DFT results

Q: What does GGA-PBEsol give for TiSi2O6 (C2) (under biaxial strain of +0.8% in the (001) plane)?
A: The atomic volume is 15.0 Å3/atom.

Q: What does SevenNet-l3i5 (machine-learned potential) give for GaVCGe (R3m)?
A: The atomic volume is 15.1 Å3/atom.

Q: What does PBE+D3(BJ) give for WSSe (P-6m2)?
A: The atomic volume is 18.6 Å3/atom.

Task: estimate the r²SCAN result for BaSnHfZrO6 (I-4).
Answer: atomic volume 14.2 Å3/atom

Q: What does MS2 give for CeMg (Pm-3m) (+2.4% uniaxial strain parallel to [001])?
A: The atomic volume is 26.9 Å3/atom.
In the lab, unstrained CeMg (Pm-3m) shows a volume of 29.61 Å³/atom (diffraction).

Task: estimate the GFN1-xTB (tight binding) result for ordered W0.75Mo0.25Se2 (Pmm2).
Answer: atomic volume 19.0 Å3/atom

Task: estimate the LDA result for ordered Ga0.75Al0.25 (P4/mmm).
Answer: atomic volume 16.8 Å3/atom

Q: What does GGA-PBEsol give for LiCO2 (P21/c)?
A: The atomic volume is 9.3 Å3/atom.

Q: What does MACE-MPA-0 (machine-learned potential) give for ordered Nb0.5Ta0.5 (P4/mmm)?
A: The atomic volume is 18.6 Å3/atom.

Task: estimate the CHGNet 0.3.0 (machine-learned potential) result for NaMgBO3 (C2/c) (+1% uniaxial strain parallel to [100]).
Answer: atomic volume 10.4 Å3/atom
Experimentally, unstrained NaMgBO3 (C2/c) has a volume of 10.02 Å³/atom (295 K, diffraction).

Task: estimate the PBE+SOC result for NaClF2 (R-3m).
Answer: atomic volume 16.7 Å3/atom

Q: What does BLYP+D3 give for ordered Cd0.5Hg0.5Cl2 (C2/m)?
A: The atomic volume is 25.0 Å3/atom.

Task: estimate the PET-OMat-S (machine-learned potential) result for Pb3Ge2Se5 (R-3m) (at p = 2 GPa).
Answer: atomic volume 26.0 Å3/atom

Q: What does GGA-PBEsol give for Cs4HfZrI12 (R-3m) (+2% biaxial strain in the (10-10) plane)?
A: The atomic volume is 43.8 Å3/atom.

Q: What does revTPSS give for YB6 (Pm-3m)?
A: The atomic volume is 9.7 Å3/atom.

Q: What does GGA-PBE give for MgSnN2 (P3m1) (-1.6% biaxial strain in the (11-20) plane)?
A: The atomic volume is 14.2 Å3/atom.

Q: What does GGA-PBEsol give for ordered Mg0.5Cd0.5Te (P-4m2)?
A: The atomic volume is 34.4 Å3/atom.

Q: What does LDA give for ZnAl2O4 spinel (Fd-3m)?
A: The atomic volume is 9.2 Å3/atom.
Experimentally, it has a volume of 9.44 Å³/atom (diffraction).

Q: What does r²SCAN give for antiperovskite Ca3PbO?
A: The atomic volume is 22.9 Å3/atom.
Measurements on it find a volume of 22.77 Å³/atom (diffraction).

Q: What does GGA-PBE give for WO3 (R-3c)?
A: The atomic volume is 14.0 Å3/atom.
When WO3 (P21/c) is measured, the volume is 13.22 Å³/atom (diffraction).

Q: What does r²SCAN give for Ni2Cu3 (C2/m) (under biaxial strain of -4.5% in the (001) plane)?
A: The atomic volume is 10.6 Å3/atom.

Task: estimate the GFN1-xTB (tight binding) result for Ga3Al2NP4 (R3m).
Answer: atomic volume 20.3 Å3/atom

Q: What does vdW-DF-cx give for CoAuSn8 (C222)?
A: The atomic volume is 24.1 Å3/atom.

Task: estimate the PET-MAD-S 1.6 (machine-learned potential) result for ZnSiP2 (Pmm2).
Answer: atomic volume 18.9 Å3/atom

Q: What does r²SCAN give for MoPtNiAl3 (Amm2)?
A: The atomic volume is 13.8 Å3/atom.

Task: estimate the GGA-PBEsol result for HfSi3CGe3 (Pmm2).
Answer: atomic volume 19.3 Å3/atom

Q: What does GGA-PBE give for PdCo2 (P-3m1)?
A: The atomic volume is 12.6 Å3/atom.

Task: estimate the GGA-PBE result for CaNi5 (P6/mmm).
Answer: atomic volume 13.9 Å3/atom

Q: What does EAM (force field) give for L11 PtAg?
A: The atomic volume is 15.3 Å3/atom.

Task: estimate the GGA-PBE result for Zn5Pb (R32).
Answer: atomic volume 19.7 Å3/atom

Q: What does GFN1-xTB (tight binding) give for SnSi5Ge5C (Pm) (-2% uniaxial strain parallel to [100])?
A: The atomic volume is 21.0 Å3/atom.

Q: What does rev-vdW-DF2 give for ordered Sb2Se0.5S0.5 (P-3m1)?
A: The atomic volume is 27.6 Å3/atom.